ZrMoSi [Pnma] / DFT (PBEsol) / elastic Debye temperature: 498.5 K
RbYIn2I6 [R3] / DFT (r2SCAN) (remark: without LO-TO splitting) / highest zone-center phonon frequency: 151 cm⁻¹
ordered Sc0.25In0.5Al0.25N [Cmmm] / WC / calculated band gap: 1.04 eV
BaPbSSe [R3m] / hybrid DFT (HSE06) / calculated smallest direct gap: 2.417 eV / hole mass (harmonic mean over directions): 0.410 m_e
Rb2LiIrI5Br [Cm] / DFT-LDA (remark: doubtful: it includes the strain energy of another functional's geometry) / energy of mixing from Rb2LiIrBr6 and Rb2LiIrI6 in the P-3m1 structure: 1.109 meV/atom
rock salt tin telluride [Fm-3m] / DFT (r2SCAN) / volume: 32.1 Å³ per atom [experiment: volume 31.11 Å³/atom (diffraction)]
MoAl [Fd-3m] / DFT (r2SCAN) (remark: doubtful) / mean Fermi velocity: 5.352 10⁵ m/s
HgScOSe [C2/m] / DFT (PBEsol) / bulk modulus: 50 GPa
CrNi4 [I4/m] / DFT (r2SCAN) / calculated band gap: 0.00 eV
LuSc3N4 [P-6m2] / DFT (PBEsol) / bulk modulus: 164 GPa
TlPF6 (thallium hexafluorophosphate) [R-3] / DFT (PBEsol) / mean electron effective mass: 0.72 electron masses
Si5CGe4 [R3m] / SevenNet-l3i5 (machine-learned potential) / lowest optical phonon at the zone centre (negative if imaginary): 58.04 cm⁻¹
CaSr2As2 [P-3m1] / PBEsol on HSE06 bands+SOC / electron mobility at 300 K (mean over directions): 67.94 cm²/(V s) / electron mobility at 300 K (in the basal plane): 67.84 cm²/(V s) / electron mobility at 300 K (along c): 68.15 cm²/(V s) / hole mobility at 300 K (mean over directions): 57.87 cm²/(V s) / hole mobility at 300 K (in the basal plane): 24.22 cm²/(V s) / hole mobility at 300 K (along c): 125.2 cm²/(V s)
ordered Hf0.5Zr0.5V5 [C2/m], +0.8% equibiaxial strain in (001) / DFT (PBEsol) / calculated band gap: 0.00 eV
ordered SnTe1.25Se0.75 [P3m1] / DFT-LDA / density of states within about 0.4 eV of the Fermi level: 0.496 states/eV per atom
Hf3NbCN3 [Pmmm] / DFT (PBEsol) / volume: 11.4 Å³ per atom
MgAu2SiSe4 [I-42m] / vdW-DF-cx (remark: without LO-TO splitting) / highest zone-center phonon frequency: 384 cm⁻¹
Bi2Sn3As6 [R3m] / DFT (PBEsol) / lowest optical phonon at the zone centre (negative if imaginary): 28.69 cm⁻¹
monoclinic As2Se3 [P21/c], -2% uniaxial strain along [001] / r2SCAN+rVV10 / energy relative to the unstrained cell: 2.572 meV/atom / uniaxial stress, positive in tension: -1.557 GPa
ordered LiIn0.75Ga0.25 [P4/mmm] / DFT (r2SCAN) (remark: doubtful) / density of states within about 0.2 eV of the Fermi level: 0.265 states/eV per atom
Ag3Sb [Pmmn], +0.75% equibiaxial strain in (010) / r2SCAN+SOC / density of states within about 0.2 eV of the Fermi level: 0.185 states/eV per atom / energy relative to the unstrained cell: 0.676 meV/atom / mean in-plane stress, positive in tension: 0.767 GPa
In4Ga2As3Sb3 [P3m1], ε_[1-100] = +1%, uniaxial / PET-OMat-S (machine-learned potential) / lowest optical phonon at the zone centre (negative if imaginary): 23.24 cm⁻¹
FeTaO4 (iron(III) tantalate) [I-4m2], -3.6% equibiaxial strain in (001) / PBEsol+U / largest spin moment on one atom: 4.184 μB [experiment: unstrained FeTaO4 (P42/mnm): ordered moment 2.96 μB (for Fe, 77 K)]
Y2S2Se [Immm] / rev-vdW-DF2 / volume: 27.1 Å³ per atom